Calculated properties

BaAu$_5$ in P6/mmm by HSE12s => computed band gap 0.00 eV; vs experiment: band gap = 0 eV (a metal, no gap)
BaAu2BP in I4mm by HSE06 => computed band gap 0.00 eV
ZnY2O4 in Fd-3m by DD-RSH-CAM+SOC => computed band gap 5.84 eV
CsAg$_3$Br$_4$ in Pm$\bar{3}$m by B1WC => computed band gap 2.05 eV
Sr$_3$Au$_2$Mg$_2$P$_4$ in P$\bar{3}$m1, at the lattice parameters of Sr$_3$Ag$_2$Mg$_2$P$_4$ by PBEsol => computed band gap 0.00 eV
Zr$_8$AgAuIn$_2$ in C2/m by MN15-L => computed band gap 0.00 eV
Hg$_2$SeTe in R3m, (11$\bar{2}$0)-plane biaxial strain: +4.5%, cell clamped out of plane by HISS => computed band gap 0.00 eV
CoNiHg$_2$ in P4/mmm by PBEsol+DMFT => computed band gap 0.00 eV
beta-InSe, uniaxial strain ∥ [11$\bar{2}$0]: +1%, transverse dimensions constant by rVV10 => computed band gap 0.00 eV; vs experiment: unstrained InSe (P63/mmc): band gap = 1.34 eV (12 K, photoluminescence)
calcite CaCO$_3$, (10$\bar{1}$0) in-plane biaxial strain of +1.5% by HSE06 => computed band gap 7.03 eV
Au2Zn4GeSi in P-6m2 by r²SCAN => computed band gap 0.00 eV
MgCN$_2$ in P6$_3$/mmc by DD-r2SCANH => computed band gap 6.52 eV